DFT results

triclinic AsCl₂Br (P1, #1), at 2 gigapascals by LDA (remark: doubtful: it relaxed to a cell whose proportions differ from the given one's by over 8%; without LO-TO splitting) -> maximum zone-center phonon frequency (no LO-TO splitting) 330 1/cm
HfFe5 (F-43m) by r²SCAN -> unit cell dimension a 6.838 angstrom, crystallographic density Dx 9.509 g/cm3, average nearest-neighbor distance 2.551 angstrom, shortest Hf nearest-neighbour distance 2.836 angstrom, longest Hf–neighbour distance in the first coordination sphere 2.961 angstrom
L21 MnCu₂Al by GGA-PBEsol -> mean density of states in a window of roughly ±0.2 eV centred on EF 0.340 states/eV per atom, mean Fermi speed 7.346 10⁵ m/s, spin polarisation in the vicinity of the Fermi level -1.03 %, maximum local spin moment 3.321 Bohr magnetons [experiment: ordered moment 4 μB (Heusler, for Mn)]
rhombohedral ZnCN₂ (R3̄m, #166) by evGW0@r2SCAN -> calculated band gap 4.14 eV [experiment: ZnCN2 (I-42d): band gap 4.32 eV (indirect gap)]
tetragonal ZrTiZnIn (P4mm, #99) by GGA-PBEsol -> orientation-averaged ρλ product 14.38 10⁻¹⁶ Ω m², basal-plane ρλ 10.85 10⁻¹⁶ Ω m², ρλ along the c-axis 40.95 10⁻¹⁶ Ω m², ν_VRH 0.299, vL (polycrystal) 4.919 km s⁻¹, speed of sound (shear waves, polycrystal) 2.632 km s⁻¹
La4Ga3Si5 (Cm), on the lattice of Sc4Ga3Si5 by r2SCAN+SOC -> calculated band gap 0.00 eV
tetragonal AlBP₂ (P4̄m2, #115), +0.5% equibiaxial strain in (001) by PET-OMAD-S (machine-learned potential) -> elastic strain energy 0.448 meV/atom, mean in-plane stress (negative in compression) 0.901 GPa
tetragonal Fe₆AlGaSi₄ (I4/mmm, #139) by WC (remark: doubtful: it includes the strain energy of another functional's geometry) -> E_form -0.49 eV atom⁻¹
tetragonal Y₃Sc₂InN₆ (P4/mmm, #123) by HSE -> unit cell dimension a 3.345 angstrom, unit-cell parameter c 14.17 angstrom, crystallographic density Dx 5.818 g/cm3, average nearest-neighbor distance 2.325 angstrom
hexagonal HfAg₂ (P6/mmm, #191) by GGA-PBEsol -> mean density of states in a window of roughly ±0.2 eV centred on EF 0.595 states/eV per atom, mean Fermi speed 5.368 10⁵ m/s, Hill shear modulus 48.84 GPa, VRH-averaged elastic modulus E 130.3 GPa, second-order elastic constant C11 224.6 GPa, second-order elastic constant C12 113.1 GPa
tetragonal Ti₃Cu₄ (I4/mmm, #139) by r²SCAN -> unit cell dimension a 3.114 angstrom, unit-cell parameter c 19.78 angstrom, crystallographic density Dx 6.887 g/cm3, average nearest-neighbor distance 2.574 angstrom, shortest Cu nearest-neighbour distance 2.537 angstrom, longest Cu–neighbour distance in the first coordination sphere 3.114 angstrom [experiment: a = 3.13, c = 19.94 Å (tetragonal)]
Rb4K4SeS3 (Pm) by r2SCAN+D3(BJ)-ATM -> electron effective mass 0.31 mₑ
monoclinic Al₄N₃P (Pm, #6), +1.5% equibiaxial strain in (001) by LDA -> elastic strain energy 4.991 meV/atom, mean in-plane stress (negative in compression) 4.332 GPa
CuAl2-type AgIn₂, at 1 gigapascals by HSE -> mean density of states in a window of roughly ±0.2 eV centred on EF 0.318 states/eV per atom
hexagonal ordered Mg₀.₇₅Hg₀.₂₅O (P6̄m2, #187) by AM05 -> volume 13.1 Å³/atom
rhombohedral InGa₂AlSb₄ (R3m, #160) by GGA-PBEsol -> volume 30.2 Å³/atom